According to r2SCAN, LiNb<sub>2</sub>O<sub>5</sub> in Cmcm has a u<sub>rms</sub>(Li) along a at 298 K of 0.178 angstrom, a root mean square displacement (RMSD) of Li along the crystallographic b axis at 298 K of 0.117 angstrom, an rms vibrational amplitude of lithium in the c direction at 298 K of 0.112 angstrom, a u<sub>rms</sub>(Nb) along a at 298 K of 0.059 angstrom, a root mean square displacement (RMSD) of Nb along the crystallographic b axis at 298 K of 0.068 angstrom and an rms vibrational amplitude of niobium in the c direction at 298 K of 0.065 angstrom. According to r2SCAN, NiFeS<sub>4</sub> in P2<sub>1</sub>/c has an E<sub>hull</sub> of 14 meV/atom, an atomisation energy per atom of 3.98 eV atom⁻¹ and a D<sub>calc</sub> of 4.74 g/cc. At the r2SCAN level, zinkosite (ZnSO<sub>4</sub>) (remark: has imaginary modes) shows a lowest phonon frequency ω<sub>min</sub> (imaginary shown as negative) of -43 cm⁻¹, a largest phonon frequency in the Brillouin zone of 1249 cm⁻¹ and a maximum ω<sub>LO</sub>(Γ) of 1249 cm⁻¹. Measurements on LiH2PO4 (Pna21) find a formation enthalpy of -1586.6 kJ/mol (298 K). At the r2SCAN level, LiH<sub>2</sub>PO<sub>4</sub> in Pna2<sub>1</sub> shows a ΔE<sub>f</sub> of -1.96 eV atom⁻¹. At the r2SCAN level, GdLu<sub>3</sub>S<sub>6</sub> in P2<sub>1</sub>/m (300 K) shows a κ<sub>L</sub> of 3.3 W/(m·K), a monoisotopic lattice thermal conductivity of 3.3 W/(m·K), a phonon thermal conductivity κ<sub>ph</sub> in grains of size 100 nm of 2.2 W/(m·K), a phonon thermal diffusivity of 1.9 mm²/s, a volumetric specific heat at constant volume of 1.72 MJ/(m³ K) and an anharmonic phonon linewidth as a percentage of phonon frequency (weighted by heat capacity) of 1.7. At the r2SCAN level, chalcopyrite CuBSe<sub>2</sub> shows an rms vibrational amplitude of copper in the c direction at 298 K of 0.106 angstrom, a root-mean-square displacement of copper perpendicular to the c axis at 298 K of 0.102 angstrom, an rms vibrational amplitude of boron in the c direction at 298 K of 0.081 angstrom, a root-mean-square displacement of boron perpendicular to the c axis at 298 K of 0.082 angstrom, an rms vibrational amplitude of selenium in the c direction at 298 K of 0.077 angstrom and a root-mean-square displacement of selenium perpendicular to the c axis at 298 K of 0.073 angstrom. At the r2SCAN level, LiPtGa<sub>2</sub> in Fm-3m shows an electron–phonon coupling constant λ of 0.50, a Σλ_ν/λ for the three lowest phonon branches (ν = 1–3) of 56 %, a superconducting critical temperature T<sub>c</sub> of 0.78 K, a superconducting Tc from anisotropic theory of 0.79 K, a McMillan T<sub>c</sub> of 0.93 K and a critical temperature T<sub>c</sub> estimated with the Allen–Dynes equation of 0.95 K. Experiment gives KGe3TaO9 (P-6c2) a highest zone-centre phonon of 976 cm⁻¹ (powder, Raman). According to r2SCAN, KGe<sub>3</sub>TaO<sub>9</sub> in P-6c2 (remark: without LO-TO splitting) has a highest-frequency Γ mode without LO–TO splitting of 987 cm⁻¹. At the HSE06 with spin–orbit coupling level, GeP<sub>2</sub>S<sub>6</sub> in R3 shows a ratio of a-axis electrical conductivity to relaxation time at 900 K without doping of 0.00025 ×10¹⁸ per Ω m s and an intrinsic σ/τ along c at 900 K of 0.00011 ×10¹⁸ per Ω m s. According to r2SCAN, ZnAl<sub>3</sub> in R-3m has an intrinsic resistivity at 300 K of 3.8 micro-ohm cm. According to PBEsol with spin–orbit coupling, ordered Hf<sub>0.5</sub>Ti<sub>0.5</sub>N in P4/mmm has an intrinsic resistivity at 300 K of 19.0 micro-ohm cm. At the r2SCAN level, Cu<sub>2</sub>FeSiS<sub>4</sub> in I-42m (300 K) shows an intragrain lattice thermal conductivity along a for a grain size of 100 nm of 3.5 W/(m·K), a b-axis κ<sub>ph</sub> within one 100 nm crystallite of 3.5 W/(m·K) and a phonon thermal conductivity in the c direction inside one 100 nm grain of 2.9 W/(m·K).